Calculated properties

CdIn [Pm-3m] by DFT-PBE -> mean atomic volume 25.9 Å³ per atom
IrCoNi2Si4 [Pm], -2.4% biaxial strain in the (001) plane by PET-MAD-S 1.6 (machine-learned potential) -> mean atomic volume 12.1 Å³ per atom
LiCl [P63mc], at 2 GPa by DFT (r2SCAN) -> mean atomic volume 19.3 Å³ per atom [lab value: LiCl (Fm-3m) at ambient pressure: volume 17.00 Å³/atom (diffraction)]
C15 TiCo2 [Fd-3m], +1.5% uniaxial strain along [001] by DFT-PBE -> mean atomic volume 12.3 Å³ per atom [lab value: unstrained TiCo2 (Fd-3m): volume 12.55 Å³/atom (diffraction)]
HfSnO4 [R-3m] by SevenNet-l3i5 (machine-learned potential) -> mean atomic volume 11.2 Å³ per atom
GeO2 [R32] by DFT-PBE -> mean atomic volume 19.5 Å³ per atom [lab value: GeO2 (P42/mnm): volume 9.20 Å³/atom (diffraction)]
MnS2 [Pnnm], -0.75% strain applied along the [100] axis by AM05 -> mean atomic volume 13.4 Å³ per atom [lab value: unstrained MnS2 (Pa-3): volume 18.76 Å³/atom (diffraction)]
Sr2HfTiO6 [Fm-3m], (001) biaxial strain, ε = +1.6% by DFT-PBEsol -> mean atomic volume 13.0 Å³ per atom